In experiments on unstrained PtS (P42/mmc), the volume is 18.36 Å³/atom (diffraction). At the optB88-vdW level, PtS (space group P42/mmc) (-2% biaxial strain in the (001) plane) shows a volume of 18.7 Å³/atom.
When unstrained CaMoO3 (Pnma) is measured, the volume is 11.84 Å³/atom (diffraction). At the DFT (PBEsol) level, CaMoO$_{3}$ (space group Cmcm, no. 63) (-3% biaxial strain parallel to (001)) shows a volume of 10.6 Å³/atom.
According to PBE+D3(BJ), NaBiS$_{2}$ (space group Fdd2, no. 43) (remark: doubtful) has a volume of 23.1 Å³/atom.
Experiment gives AlAs (F-43m) a volume of 22.67 Å³/atom (diffraction). According to DFT (PBEsol), AlAs (space group Pa-3) has a volume of 20.9 Å³/atom.